monoclinic NaAuSe2 (No. 14)
functional: HSE06
mean atomic volume: 24.8 A^3/atom
observed: volume = 23.74 Å³/atom (diffraction)

hexagonal Ca2Pd3Sb (No. 194)
functional: HSE06
remark: doubtful: it includes the strain energy of another functional's geometry
E_f: -0.92 eV per atom

pyrite-type SiN2, cadmium atom occupying a silicon lattice site, site fraction 1/16
functional: PBEsol
substitution energy E_sub: 8.12 eV

monoclinic Pt4Ni3Al2 (No. 12), neutral aluminum on the nickel site (next to 3 Al, 3 Ni and 6 Pt), 36 atoms per supercell, pure elements as reference
functional: r2SCAN
formation energy E_f: -1.64 eV

monoclinic V2CdCl6 (No. 12), sheet, 1L
functional: r2SCAN
remark: not the ground state
total magnetic moment per atom: 0.67 μB/atom

monoclinic Nb2Te3 (No. 12)
functional: HSE06
theoretical energy band gap: 0.00 eV

HgGaSbTe (R3m), (11-20) surface, 8.9 Å film
functional: HSE06
theoretical minimum vertical band gap: 1.496 eV

trigonal NbWMoS6 (No. 156), antimony atom occupying a sulfur lattice site (site 1 of 6), site fraction 1/24
functional: vdW-DF2
N(E) within ~0.4 eV of E_F: 0.243 states/eV per atom

monoclinic YSc6InN8 (No. 12), neutral nitrogen vacancy defect (next to 5 Sc and 1 Y), 32 atoms per supercell, pure elements as reference
functional: PBEsol
formation energy E_f: 3.61 eV

orthorhombic InAl3As2P2 (No. 25)
functional: PET-OMat-S (machine-learned potential)
mean atomic volume: 23.4 A^3/atom

trigonal LaPdSn (No. 157), neutral palladium vacancy defect (next to 3 La and 6 Sn), 27 atoms per supercell, pure elements as reference
functional: r2SCAN+SOC
remark: doubtful: it includes the strain energy of another functional's geometry
formation energy E_f: 1.92 eV

orthorhombic Ti4Cu2AlPt3 (No. 38)
functional: PBEsol
N(E) within ~0.4 eV of E_F: 0.943 states/eV per atom
enthalpy of mixing ΔH_mix from the I4mm end members Ti2CuAl2 and Ti2CuPt2: -46.90 meV atom⁻¹

tetragonal TaCu2Al (No. 123), (110) slab, 6.1 Å thin film
functional: r2SCAN
theoretical energy band gap: 0.00 eV

Ba2LaSbO6 (C2/m)
functional: DD-RSH-CAM
theoretical widest DOS gap near the Fermi level E_F: 7.293 eV
theoretical occupied-unoccupied gap: 7.293 eV

trigonal BaOsBiO6 (No. 149), neutral interstitial hydrogen atom, periodic cell with 27 atoms
functional: TM
N(E) within ~0.4 eV of E_F: 0.345 states/eV per atom
spin polarisation in the vicinity of the Fermi level: 39.26 %
net spin magnetic moment per cell: 1.999 Bohr magnetons
maximum spin magnetic moment on a single atom: 0.488 Bohr magnetons

hexagonal Pd3Ni (No. 194), (0001) slab, 6.6 Å thin film
functional: PBEsol
E_vac − E_F: 5.31 eV

PdPt3Sn8 (Pm-3m)
functional: PET-MAD-S 1.6 (machine-learned potential)
Hill-averaged shear modulus G_H: 21.43 GPa
Young's modulus (Voigt–Reuss–Hill average): 58.96 GPa
highest Gamma-point phonon wavenumber of the calculated cell: 156.9 cm^-1
enthalpy of mixing ΔH_mix from the Fm-3m end members PtSn2 and PdSn2: 4.036 meV atom⁻¹
VRH Poisson's ratio: 0.376
polycrystalline longitudinal elastic wave velocity v_l: 3.285 km s⁻¹

hexagonal BaZnGa (No. 194), neutral zinc vacancy defect, periodic cell with 24 atoms
functional: r2SCAN+SOC
N(E) within ~0.4 eV of E_F: 0.758 states/eV per atom

rhombohedral Sc4AgZnGa2 (No. 166), neutral gallium vacancy defect, 32 atoms per supercell, pure elements as reference
functional: MACE-MPA-0 (machine-learned potential)
formation energy E_f: 2.20 eV

monoclinic BaSnO3 (No. 15), (001) slab, 11.0 Å thin film
functional: BLYP
IP: 4.04 eV
observed: BaSnO3 (Pm-3m): ionisation energy = 7.01 eV

LaNiGe2 (Pnma), (010) surface, 10.5 Å film
functional: r2SCAN
N(E) within ~0.2 eV of E_F: 0.538 states/eV per atom

tetragonal Ba3Mg2 (No. 123)
functional: LDA
remark: doubtful: it includes the strain energy of another functional's geometry
E_f: 0.01 eV per atom

tetragonal USiS (No. 129), (100) slab, 5.6 Å thin film
functional: r2SCAN
theoretical energy band gap: 0.00 eV

orthorhombic TiRhPdCu (No. 47), neutral palladium on the titanium site, 32 atoms per supercell, pure elements as reference
functional: PBEsol
formation energy E_f: 2.39 eV